Cs4Au2AsBi in Amm2, neutral As vacancy, 32-atom cell / hybrid DFT (HSE06) (remark: doubtful) / theoretical widest gap near the Fermi level: 0.921 eV / net spin moment of the cell: 1 μB
monoclinic Ca3V2O8 in C2/m, No. 12 / DD-RSH-CAM / theoretical widest gap near the Fermi level: 7.001 eV / theoretical gap between filled and empty levels: 7.001 eV [measured: Ca3V2O8 (R3c): optical gap = 3.55 eV (powder, UV-vis diffuse reflectance onset)]